Calculated properties

## SrMgAg₂ [P6₃/mmc, hexagonal]
r2SCAN results
small-sphere absorption in water over the 400–700 nm range: 39 μm²/μm³
small-sphere absorption in water over the 700–1350 nm range: 5.0 μm²/μm³

## Ni3Al2 [P4/mmm]
r2SCAN results
g(E_F): 0.54 per eV per atom

## Tl2TcI2Br4 [C2/m]
r²SCAN+rVV10 results
electron DOS mass m_de: 1.7 m0
N_c at 300 K: 5.6e+19 cm⁻³
E(next same-spin CB) − E(lowest CB): 0.06 eV
effective mass of a hole (m*_h): 1.5 m0
hole density-of-states effective mass: 2.3 m0
effective DOS N_v (T = 300 K): 8.6e+19 cm⁻³

## Sr₂MgWO₆ (strontium magnesium tungstate) [P2₁/c, monoclinic]
HSE06 results
computed minimum direct band gap: 4.50 eV
computed band gap including spin-orbit coupling: 4.47 eV
computed direct gap E_g,dir with spin-orbit coupling included: 4.47 eV
experimental value: Sr2MgWO6 (I4/m): optical gap 3.6 eV (onset of absorption, approximate), optical gap 3.6 eV (at room temperature, from the onset of optical absorption)